{"compound": "rhombohedral Al2CS", "space_group": "R3m", "method": "GW (G0W0 from PBEsol)", "computed energy gap [eV]": 1.72}
{"compound": "SnGeSe2", "space_group": "Cm", "method": "GGA-PBE", "E_f [eV per atom]": -0.32}
{"compound": "tetragonal Zr3GeO8", "space_group": "I-42m", "method": "rigid-ion Morse (force field)", "cell volume per atom [Å^3/atom]": 11.1, "experiment": "volume 10.91 Å³/atom (diffraction)"}
{"compound": "TaOTe", "space_group": "Pmn21", "method": "GGA-PBEsol", "first-shell O bond distance (max.) [Å]": 2.048}
{"compound": "monoclinic Mg3Sc2N4", "space_group": "C2/c", "system": "using the Mg3Al2N4 cell parameters", "method": "GGA-PBE", "average nearest-neighbor distance ⟨d_NN⟩ [Å]": 1.986, "average distance from the Sc site to its 4 nearest neighbors [Å]": 2.032}
{"compound": "hexagonal MoSSe", "space_group": "P-6m2", "method": "vdW-DF-C09", "cell volume per atom [Å^3/atom]": 18.8}
{"compound": "tetragonal ordered MnCd0.5Zn0.5", "space_group": "P4/mmm", "method": "revTPSS", "density of states within about 0.2 eV of the Fermi energy [states/eV per atom]": 0.828, "Fermi velocity averaged over the Fermi surface [10⁵ m/s]": 3.388, "near-E_F spin polarization [%]": -53.41, "maximum site-projected spin moment [μ_B]": 3.346}
{"compound": "SbI3", "system": "two-dimensional crystal", "method": "GGA-PBE", "average in-plane Young's modulus Y_2D [N/m]": 10.85}
{"compound": "cubic Ba2HfRuO6", "space_group": "Fm-3m", "system": "+1.5% [001] uniaxial strain", "method": "r²SCAN", "density of states within about 0.2 eV of the Fermi energy [states/eV per atom]": 0.289, "near-E_F spin polarization [%]": -100, "maximum site-projected spin moment [μ_B]": 1.431, "ΔE vs. the undeformed cell [meV per atom]": 2.626, "uniaxial stress (tension positive) [GPa]": 4.125}
{"compound": "Cd3HgS2Se2", "space_group": "Pmm2", "system": "+1.5% biaxial strain in the (100) plane", "method": "B3LYP", "computed lowest direct bandgap [eV]": 1.400}
{"compound": "PdPtGeSi", "space_group": "Pm", "method": "GGA-PBE", "average distance from the Pd site to its 10 nearest neighbors [Å]": 2.731}
{"compound": "cubic HfPtSi", "space_group": "F-43m", "method": "SevenNet-l3i5 (machine-learned potential)", "shear modulus (VRH average) [GPa]": 34.38, "E_VRH [GPa]": 95.74, "elastic stiffness coefficient c11 [GPa]": 187.0, "elastic stiffness coefficient c12 [GPa]": 128.6, "elastic stiffness coefficient c44 [GPa]": 38.34}
{"compound": "cubic Ga2Si2O7", "space_group": "Fd-3m", "system": "at 6 GPa", "method": "HSE03", "computed lowest direct bandgap [eV]": 3.875}
{"compound": "Sn3GeO8", "space_group": "Pmmm", "system": "-1% biaxial strain in the (001) plane", "method": "GGA-PBEsol", "first-shell Ge bond distance (max.) [Å]": 1.976, "lattice strain perpendicular to the (001) planes [%]": 0.331}
{"compound": "2H-WSSe", "space_group": "P63mc", "method": "PET-OMat-S+D3(BJ) (machine-learned potential)", "cell volume per atom [Å^3/atom]": 18.7}
{"compound": "chalcopyrite CuInSe2", "space_group": "I-42d", "system": "+1.5% biaxial strain in the (001) plane", "method": "GGA-PBEsol", "cell length a [Å]": 5.849, "length of lattice vector c [Å]": 11.37, "calculated density [g/cm³]": 5.746, "average nearest-neighbor distance ⟨d_NN⟩ [Å]": 2.457, "min. Se–1NN distance [Å]": 2.401, "first-shell Se bond distance (max.) [Å]": 2.626, "experiment": "unstrained CuInSe2 (chalcopyrite, I-42d): a = 5.8, c = 11.5 Å, density 5.77 g/cm³"}
{"compound": "tetragonal HfRuPtSi2", "space_group": "I-4m2", "method": "GGA-PBE", "density of states within about 0.2 eV of the Fermi energy [states/eV per atom]": 0.365, "shear modulus (VRH average) [GPa]": 86.48, "E_VRH [GPa]": 226.6, "elastic stiffness coefficient c11 [GPa]": 303.0, "elastic stiffness coefficient c12 [GPa]": 151.9, "elastic stiffness coefficient c13 [GPa]": 132.7}
{"compound": "trigonal WTiSSe3", "space_group": "P3m1", "method": "GFN1-xTB (tight binding)", "density of states within about 0.2 eV of the Fermi energy [states/eV per atom]": 0.416, "shear modulus (VRH average) [GPa]": 16.98, "E_VRH [GPa]": 46.09, "elastic stiffness coefficient c11 [GPa]": 142.3, "elastic stiffness coefficient c12 [GPa]": 34.21, "elastic stiffness coefficient c13 [GPa]": 16.35}
{"compound": "Cs2PbCdBr6", "space_group": "Pmm2", "system": "on the lattice of Cs2PbZnBr6", "method": "HSE06@PBE", "computed lowest direct bandgap [eV]": 2.502}
{"compound": "trigonal Si3CSn2", "space_group": "P3m1", "system": "at 4 GPa", "method": "GGA-PBEsol", "cell volume per atom [Å^3/atom]": 19.6}
{"compound": "orthorhombic GeHfO4", "space_group": "Cmmm", "method": "GGA-PBE", "reciprocal of the direction-averaged inverse hole effective mass [m_0]": 1.718, "shear modulus (VRH average) [GPa]": 110.2, "E_VRH [GPa]": 281.0, "Poisson's ratio ν_H in the Hill approximation": 0.275, "longitudinal sound speed in the polycrystalline material [km s⁻¹]": 6.768}
{"compound": "rhombohedral Al4HfZrC5", "space_group": "R3m", "system": "at 1.5 GPa", "method": "LDA", "cell volume per atom [Å^3/atom]": 11.5}
{"compound": "monoclinic SnSTe", "space_group": "P21/m", "system": "(010)-plane biaxial strain: +1%", "method": "PBE+D3(BJ)", "cell volume per atom [Å^3/atom]": 26.8}
{"compound": "face-centered cubic Li", "system": "(111)-plane biaxial strain: +2%", "method": "MS2", "computed energy gap [eV]": 0.00, "experiment": "unstrained Li (phase not stated): band gap 0 eV (a metal, no gap)"}